crystal & space group & system & method & remark & result & expt. \\
\hline
Au & #63 & - & r²SCAN+D4 & - & ρ_calc 18.70 g/cm³; density of states at the Fermi level 0.281 per eV per atom & Au (Fm-3m): density = 19.3 g/cm³ (pure) \\
w-BN & - & - & DFT-r2SCAN & - & ρ_calc 3.49 g/cm³; energy relative to competing phases 78 meV/atom; atomisation energy per atom 6.79 eV atom⁻¹ & density = 3.48 g/cm³ (wurtzite, 300 K); BN (F-43m): cohesive energy = 6.76 eV per atom (with the zero-point energy taken out) \\
TlInF4 & #15 & - & DFT-HSE06 & - & calculated minimum direct band gap 4.00 eV; calculated band gap in the presence of spin-orbit coupling 3.95 eV & - \\
Ga4Ge3O12 & #12 & - & DFT-HSE06 & - & enthalpy of formation -1.82 eV atom⁻¹ & - \\
FeZrTe & #216 & - & r²SCAN+rVV10 & - & compression modulus 152 GPa & - \\
CaPtSi & #198 & (210) surface, slab: large & BEEF-vdW, on RPBE's structures & - & ΔE_ads of H* (DFT, BEEF-vdW) -0.28 eV & - \\
C14 HfAl2 & #194 & (10-10) surface & DFT-r2SCAN & - & surface energy 1.84 J m⁻² & - \\
GaC5NH5I3 & #2 & - & r²SCAN+rVV10 & - & ρ_calc 3.18 g/cm³; energy relative to competing phases 135 meV/atom; atomisation energy per atom 4.35 eV atom⁻¹ & - \\
Ta11Ru6Hg2 & #139 & - & DFT-PBEsol & - & enthalpy of formation -0.23 eV atom⁻¹ & - \\
Zr2Ni2Sn & P4/mbm & interstitial H & DFT-r2SCAN & - & H–host binding energy for a single guest atom 0.46 eV; relaxation volume of one H interstitial 2.5 Å³; difference in total cell magnetic moment (with minus without one interstitial H atom) 0.00 μ_B & - \\
Be2V2O7 & #2 & - & r²SCAN+rVV10 & - & ρ_calc 3.67 g/cm³; atomisation energy per atom 6.04 eV atom⁻¹ & - \\
Li7AgGa8Te16 & #81 & - & DFT-r2SCAN & - & average volume per atom 30.1 Å3/atom & - \\
Cd27Be6Ga2S35 & P1 & (01-1) surface & DFT-r2SCAN & may be polar & surface energy 0.61 J m⁻² & - \\
CsAuO & #139 & - & DFT-r2SCAN & - & average volume per atom 27.0 Å3/atom & volume = 26.54 Å³/atom (diffraction) \\
α-BeO & - & (10-10) surface & r²SCAN+rVV10 & - & surface energy 1.79 J m⁻² & - \\
Ti6TaSnO & #31 & (201) surface & DFT-r2SCAN & - & surface energy 2.03 J m⁻² & - \\